* InGaAlSb3 in P3m1: PBEsol formation energy per atom -0.07 eV per atom
* C54-TiSi2, +1% equibiaxial strain in (001): BLYP V/N 15.4 Å^3/atom; vs expt.: unstrained TiSi2 (Fddd): volume = 14.14 Å³/atom (diffraction)
* trigonal Ge1 S4 Sn1 in P3m1: PBE (remark: doubtful: it includes the strain energy of another functional's geometry) formation energy per atom -0.21 eV per atom
* GaAlNAs in Pmc21: MACE-MPA-0 (machine-learned potential) (remark: doubtful: it relaxed to a cell whose proportions differ from the given one's by over 8%) lowest optical-branch frequency at the BZ center (negative for an imaginary mode) 85.83 1/cm
* NaLiH2 in P4/mmm, -1% biaxial strain in the (001) plane: PBE+D3(BJ) V/N 10.4 Å^3/atom
* rhombohedral Cl1 Li4 N1 in R-3m, -3% biaxial strain in (0001), no Poisson relaxation: PET-OMAD-S (machine-learned potential) E(ε) − E(0) 9.030 meV/atom, mean in-plane stress σ_∥ (positive = tensile) -4.209 GPa
* orthorhombic Hg3 Mg1 S2 Se2 in Amm2: SevenNet-0 (machine-learned potential) (remark: without LO-TO splitting) highest-frequency Γ mode without LO–TO splitting 279 1/cm
* β-Sn3N4: r2SCAN electron band mass 0.11 m_0